Ge2BiSbTe5 [R3m]
functional: PBE0
remark: doubtful
computed minimum direct band gap: 0.845 eV

MgAg2SiS4 [I-4]
functional: DFT (LDA)
computed minimum direct band gap: 1.887 eV

Sc3LuO6 [R-3]
functional: PBEsol0+SOC
computed minimum direct band gap: 6.605 eV

ordered In0.75Al0.25P [R3m]
functional: DFT-HSE06
computed minimum direct band gap: 1.833 eV
experimental value: In0.75Al0.25P (alloy, P63mc): band gap 2.05 eV (nanostructure, 300 K, cathodoluminescence)